hexagonal gallium(III) phosphide; r2SCAN+rVV10; atomic volume: 20 Å³/atom; vs experimental value: GaP (F-43m): volume 20.24 Å³/atom (diffraction)
Na2CuFeO4 (P2/m); r2SCAN+U; K_0: 98 GPa
Hf3GeO8 (I-42m); r2SCAN+rVV10; maximum acousto-optic figure of merit M_2 for longitudinal waves: 0.66 10⁻¹⁵ s³/kg; maximum n⁷p²/(ρv) for Brillouin scattering: 7.9 10⁻⁹ m² s/kg; pressure coefficient of the mean refractive index: -0.14 10⁻³ per GPa; maximum stress-optic coefficient: 3.69 per TPa
CaPdGe2 (Cmcm); r²SCAN; mass per unit volume: 6.00 g/cm3; signed distance to the hull of all other phases (positive above): 33 meV per atom; E_coh: 4.13 eV/atom; density of states at the Fermi level: 0.35 per eV per atom
Ba3SbBO3 (P6_3/mmc); r²SCAN; calculated energy gap: 1.9 eV
Ba3SeO6 (R-3), wavelength: 204; HSE06 with independent particles; HSE06 absorption coefficient at 204 nm: 17.00 per μm; independent-particle optical dielectric constant from the HSE06 band structure: 3.64; Abbe number from the HSE06 band structure: 43.2
Cs2Te3 (Cmc2_1); AMSET without the carriers' screening of phonons (r2SCAN's bands fitted to HSE06's, with spin-orbit coupling); n-type carrier mobility at room temperature computed with AMSET: 46 cm² V⁻¹ s⁻¹; peak n-type thermoelectric power factor S²σ at room temperature from AMSET: 4.8 μW/(cm K²); n-type Seebeck coefficient S (10¹⁹ cm⁻³, 300 K, AMSET): -257 μV K⁻¹; peak n-type ZT at room temperature with an assumed lattice thermal conductivity: 0.13; electron drift mobility along the second-best axis at room temperature from AMSET: 43 cm² V⁻¹ s⁻¹; inverse electron lifetime due to polar phonons in the impurity-free crystal at room temperature: 93.8 per ps
Bi2SnTe4 (R-3m); rev-vdW-DF2; atomic volume: 34 Å³/atom